Th₃B₂C₃ (space group P2/m)
functional: r2SCAN
lattice parameter a: 3.747 angstrom
b-axis length: 3.792 angstrom
cell length c: 9.248 angstrom
ρ: 9.664 g/cm^3
nearest-neighbor distance averaged over all atoms: 2.065 angstrom
β angle of the conventional unit cell: 99.73 °
observed: a = 3.703 Å (single crystal, single-crystal X-ray diffraction, on the paper's own axes), density = 9.94 g/cm³ (from unit cell)

NaLaSn₂O₆ (space group Pmm2)
functional: LDA
atomic volume: 12.9 Å³ per atom

Ga₄Te₂SeS, isolated sheet
functional: LDA
remark: doubtful
electron affinity (EA): 4.19 eV

Li₄Au₂CdSn (space group R3m)
functional: PBEsol
E_f: -0.49 eV/atom